Simulation summary

DFT (PBEsol) gives a (110) slab of Ge$_{3}$Sn$_{4}$ [C2/m] (8.0 Å thick film) a N(E) within ~0.2 eV of E$_{F}$ of 0.434 states/eV per atom.

DFT (PBE) predicts that a (010) slab of sinoite (N$_{2}$OSi$_{2}$) (11.0 Å thick film) has an EA of 3.41 eV.

DFT (PBEsol) gives a (010) slab of Mo$_{2}$W [Cmmm] (19.8 Å thick film) a WF of 4.96 eV.

r2SCAN meta-GGA predicts that Ce$_{2}$NiSi$_{3}$ [P$\bar{6}$m2] (remark: doubtful) has a N(E) within ~0.2 eV of E$_{F}$ of 0.863 states/eV per atom.

DFT-LDA gives Al$_{2}$AsInP$_{2}$ [P3m1] an orientationally averaged electronic relative permittivity ε$_{r}$,∞ of 9.508.

DFT (PBE) predicts that Sn2Si2GeC3 [Fmm2] has a N(E) within ~0.4 eV of E$_{F}$ of 0.063 states/eV per atom and an E$_{mix}$ (ref. SnSiGe$_{2}$ and SnSiC$_{2}$, both P$\bar{4}$m2) of 212.0 meV/atom.

DFT (PBE) predicts that a (11$\bar{2}$0) slab of C$_{2}$HfSi [R3m] (9.9 Å thick film) has a mean nearest-neighbour distance of 1.939 Å, a geometric slab thickness excluding atomic radii of 8.646 Å and a minimum atomic pair distance r$_{min}$ of 1.818 Å.

DFT (PBEsol) gives gamma-AlH$_{3}$ a formation energy from the elements of -0.01 eV per atom. In the lab, it shows a formation enthalpy of -7.1 kJ/mol, or -0.0184 eV/atom (powder, DSC).

DFT (PBEsol) predicts that P substituting for As (site 1 of 5) in Ga3Al2As5 [R3m] (1 in 20) has a substitution energy E$_{sub}$ of -0.16 eV.

MACE-MPA-0+D3(BJ) (machine-learned potential) predicts that Al4B4N4As3P [P-6m2] (remark: doubtful: it relaxed to a cell whose proportions differ from the given one's by over 8%) has a highest Γ-point phonon frequency of the simulation cell of 802.3 cm⁻¹ and an E$_{mix}$ (ref. AlBNAs and AlBNP, both P$\bar{6}$m2) of 0.618 meV/atom.

DFT (PBEsol) predicts that a B-on-C substitution (site 4 of 5) in Al$_{4}$C$_{5}$HfZr [R3m] (site fraction 1/15) has a substitution energy E$_{sub}$ of 2.17 eV.

r²SCAN+D3(BJ) predicts that a sheet of tetradymite-type Sb2SeTe2 [R-3m] (1 layer) has a VBM depth below vacuum of 5.02 eV.

DFT (PBEsol) gives a (111) slab of Au$_{3}$Cu [Pm$\bar{3}$m] (9.2 Å thick film) a mean nearest-neighbour distance of 2.744 Å, a geometric slab thickness excluding atomic radii of 6.930 Å and a minimum atomic pair distance r$_{min}$ of 2.708 Å.

r2SCAN meta-GGA gives neutral antisite Si on the C sublattice (next to 1 Nb and 3 Si) in C$_{2}$NbSi [P6$_{3}$mc] (calculated in a cell of 32 atoms) a N(E) within ~0.4 eV of E$_{F}$ of 0.349 states/eV per atom.

DFT (PBE) gives a (110) slab of NiPdSi [F$\bar{4}$3m] (3.9 Å thick film) a mean nearest-neighbour distance of 2.350 Å, a geometric slab thickness excluding atomic radii of 2.067 Å and a minimum atomic pair distance r$_{min}$ of 2.322 Å.

DFT (PBEsol) gives a neutral vacancy on the As sublattice (next to 1 Al and 3 Ga) in CuPt-ordered AlAs$_{2}$Ga (relative to the pure elements, supercell of 28 atoms) a formation energy E$_{f}$ of 3.45 eV.

MACE-MPA-0 (machine-learned potential) gives Al$_{2}$NP [R3m] a bulk elastic modulus of 113 GPa.

DFT (PBEsol) gives Al$_{3}$CoPtRh [Immm] a formation energy from the elements of -0.85 eV per atom.

DFT-LDA predicts that the (11-20) surface of GaAlN2 [R3m] (4.7 Å film) has an EA of 4.24 eV.

DFT (PBE) predicts that GeIn$_{4}$O$_{14}$Si$_{3}$ [R$\bar{3}$m] has a formation energy from the elements of -1.97 eV per atom.

DFT (PBEsol) predicts that the neutral B interstitial in AlN$_{2}$Ni$_{6}$Tl [P4/mmm] (relative to the pure elements, supercell of 40 atoms) has a formation energy E$_{f}$ of 1.22 eV.

DFT (PBE) gives TiMoN2 [P-3m1] (under +0.5% of biaxial strain in the (0001) plane) a lattice parameter along the a axis of 2.879 Å and a c of 5.559 Å.

optB88-vdW predicts that a freestanding sheet of PdSe$_{6}$Ta$_{2}$ [C2/m] (2L) has a N(E) within ~0.2 eV of E$_{F}$ of 0.134 states/eV per atom.

DFT (PBEsol) gives a Mn-on-Fe substitution in tetragonal BFe$_{2}$ (site fraction 1/16) a N(E) within ~0.4 eV of E$_{F}$ of 0.914 states/eV per atom, a spin polarization P close to the Fermi level of -0.73 %, a total spin magnetic moment of the cell of 24.52 Bohr magnetons and a maximum local spin moment of 1.728 Bohr magnetons.

AM05 gives a Hg-on-In substitution in Al$_{2}$In$_{3}$N$_{6}$Sc [P31m] (site fraction 1/9) (remark: doubtful: the moment doesn't fit the electron count, so bands are partly filled on this k-mesh) a total spin magnetic moment of the cell of 0.856 Bohr magnetons and a maximum local spin moment of 0.144 Bohr magnetons.

DFT (PBEsol) predicts that GaIn$_{3}$S$_{4}$ [Pm] has an In–neighbour distance averaged over the 4 closest atoms of 2.591 Å and a Ga–neighbour distance averaged over the 4 closest atoms of 2.438 Å.

MACE-MPA-0 (machine-learned potential) predicts that Cd substituting for Ca in 6R-CaSi2 [R-3m] (1 in 8) has a substitution energy E$_{sub}$ of 2.02 eV.

optB86b-vdW predicts that neutral antisite Se on the Pd sublattice in PdSe$_{2}$ [Pa$\bar{3}$] (Pd-rich limit, 24-atom supercell) (remark: doubtful: it includes the strain energy of another functional's geometry) has a formation energy E$_{f}$ of 2.19 eV.

r2SCAN meta-GGA predicts that neutral antisite S on the W sublattice in a sheet of SSeW (calculated in a cell of 36 atoms) (remark: doubtful) has a VBM depth below vacuum of 4.90 eV.

DFT (PBEsol) gives a (010) slab of TaTi [Cmmm] (4.6 Å thick film) a N(E) within ~0.2 eV of E$_{F}$ of 1.907 states/eV per atom.

HSE06 hybrid DFT predicts that a sheet of WSeTe has a computed largest eigenvalue gap in the neighborhood of the Fermi level of 1.958 eV and a computed highest occupied to lowest unoccupied eigenvalue gap of 1.958 eV.

DFT (PBEsol) predicts that a Mn-on-Cu substitution in cuprite (Cu$_{2}$O) (site fraction 1/16) has a total spin magnetic moment of the cell of 4.031 Bohr magnetons and a maximum local spin moment of 3.182 Bohr magnetons.